[SevenNet-l3i5 (machine-learned potential)] HfTa3C2N2 (P3m1), -1.6% uniaxial strain along [0001]: strain energy per atom = 3.233 meV per atom, applied uniaxial stress (σ > 0 for tension) = -5.411 GPa
[HSE06] SnTiPb2O6 (P4/mmm): calculated energy band gap = 3.08 eV
[PBE] HfO2 (C2/m): mean first-shell distance at the Hf site = 2.085 Å
[PET-OMat-S (machine-learned potential)] K2NiO2 (I4/mmm), -1% biaxial strain in the (001) plane: frequency of the lowest Γ-point optical mode (negative values denote imaginary frequencies) = 92.93 cm^-1
[r2SCAN] ordered In0.5Ga0.5S0.5Se0.5, sheet, +1% biaxial strain in its plane (remark: doubtful): ionization potential = 6.27 eV
[BLYP] tungsten(VI) sulfide (P4/nmm): calculated energy band gap = 0.00 eV
[PBEsol] Al4In3P3As4 (R3m), -0.8% biaxial strain in the (0001) plane: calculated direct band gap = 0.788 eV
[PBE] CrLaGe3 (P6_3/mmc), +1.5% uniaxial strain along [11-20]: magnetic moment = 0.26 μ_B/atom; vs experiment: unstrained CrLaGe3 (hexagonal, P63/mmc): saturation moment per atom 0.25 μB
[PBE] rutile tin(IV) oxide: ΔE (vs. Pa-3 phase) = -100.7 meV per atom
[PET-OMat-S (machine-learned potential)] AlGa2N3 (Cm): volume per atom = 11.4 A^3/atom
[HSE06@PBE] alpha-cristobalite silicon(IV) oxide, +1% uniaxial strain along [001]: calculated energy band gap = 7.40 eV; vs experiment: unstrained SiO2 (phase not stated): band gap 9.0 eV (indirect)
[PBEsol] ScYO3 (P3m1), at 10 GPa (remark: doubtful): calculated direct band gap = 4.228 eV